Formula & Space group & Method & Computed bandgap [eV] & experiment \\
\hline
sulvanite-type Cu3TaS4 & P-43m & HSE06 hybrid DFT & 2.98 & band gap = 2.83 eV (powder, optical spectroscopy) \\